DFT results

## zinc-blende cadmium monosulfide [F$\bar{4}$3m], uniaxial strain ε = +0.8% along [111]
LDA results
remark: doubtful
low-frequency dielectric constant: 9.8
measured: unstrained CdS (P63mc): static permittivity = 9.53 (compressional-mode transducer orientation)

## Li$_2$SOH$_2$ [Pmn2$_1$]
HSE06 results
ΔH$_f$: -1.19 eV per atom

## AlInO$_3$ [R3m], under 6 GPa
HSE06 results
calculated band-gap energy: 4.12 eV

## LuKO$_2$ [P6$_3$/mmc]
r2SCAN results
ΔH$_f$: -3.02 eV per atom

## HgSiPH [P3m1]
rev-vdW-DF2 results
harmonic mean of the directional hole effective masses: 0.576 m_e
arithmetic mean of the Voigt and Reuss shear moduli: 12.86 GPa
VRH-averaged elastic modulus E: 32.48 GPa
single-crystal elastic constant C11: 91.64 GPa
single-crystal elastic constant C12: 18.23 GPa

## AgAsO$_3$ [C2/m]
r2SCAN50 results
calculated lowest direct bandgap: 5.231 eV

## TiAg$_4$GeS$_6$ [P1]
HSE06 results
frequency of the highest optical mode at Γ in the computed cell: 458.2 cm^-1
mixing energy relative to Ag$_2$GeS$_3$ and Ag$_2$TiS$_3$ in the Cc structure: -3.388 meV per atom

## BePbZn2S4 [I-42m]
HSE06 results
mean atomic volume: 21.0 Å³/atom

## Hg$_2$Be$_2$STe$_3$ [Pmm2]
evGW0@r2SCAN results
calculated lowest direct bandgap: 1.144 eV

## 2H-tungsten(IV) selenide
r2SCAN+D3(BJ) results
minimum optical phonon frequency ω$_{min}$ at the Γ point (imaginary modes negative): 22.44 cm^-1

## BiNbLi$_2$O$_6$ [R$\bar{3}$]
HSE06 results
calculated lowest direct bandgap: 3.312 eV

## AgSeF$_6$ [Fm$\bar{3}$m]
PBEsol results
remark: without LO-TO splitting
maximum zone-center phonon frequency (no LO-TO splitting): 472 cm^-1

## HgHfS$_2$ [R$\bar{3}$m]
PBEsol results
mean atomic volume: 25.4 Å³/atom

## TaSi4C4Sn [P3m1]
PBEsol results
crystallographic density D$_x$: 5.962 g/cm3
⟨d$_{NN}$⟩: 1.970 Å
unit-cell parameter a: 3.109 Å
c-axis lattice parameter: 15.30 Å
average distance from the Ta site to its 3 nearest neighbors: 2.639 Å

## α-SnS [Pnma], +1% biaxial strain in the (100) plane
HSE06 results
remark: doubtful: the result may owe much to the strain of another method's geometry
calculated lowest direct bandgap: 1.736 eV
measured: unstrained SnS (orthorhombic layered Pmcn, Pnma): smallest direct gap = 1.29 eV (300 K, polarised photoluminescence)

## Y2InCu3 [P4mm]
HSE03+SOC results
calculated band-gap energy: 0.00 eV

## ReLiCl$_6$ [C2/m]
LDA results
magnetic moment per atom: 0.25 μ_B/atom

## Na2CaHfTe4 [P2/m]
HISS+SOC results
calculated band-gap energy: 0.93 eV

## MnRb$_2$Cl$_5$Br [I4mm]
TASK results
remark: doubtful
m$_e$*: 0.98 m_e

## ordered Mg$_{0.25}$Zn$_{0.75}$O [Pmm2]
PBEsol results
minimum optical phonon frequency ω$_{min}$ at the Γ point (imaginary modes negative): 93.69 cm^-1
orientation-averaged phonon thermal conductivity at room temperature: 28.49 W/m-K
mean phonon thermal conductivity κ$_{ph}$ at room temperature, excluding phonon-isotope scattering: 30.71 W/m-K

## ZrHfS$_3$Se [Cm]
rVV10 results
ΔH$_f$: -1.60 eV per atom

## Au$_3$FrS$_2$ [P$\bar{3}$m1]
r2SCAN results
harmonic mean of the directional hole effective masses: 0.655 m_e

## InHg$_2$AgS$_4$ [I$\bar{4}$2m], uniaxial strain ε = +1% along [001]
HSE06 results
calculated lowest direct bandgap: 0.914 eV
E$_{strained}$ − E$_{unstrained}$: 0.218 meV per atom
uniaxial stress (+ tensile, − compressive): 0.279 GPa

## sodium metaborate [C2/c]
LDA results
calculated band-gap energy: 4.78 eV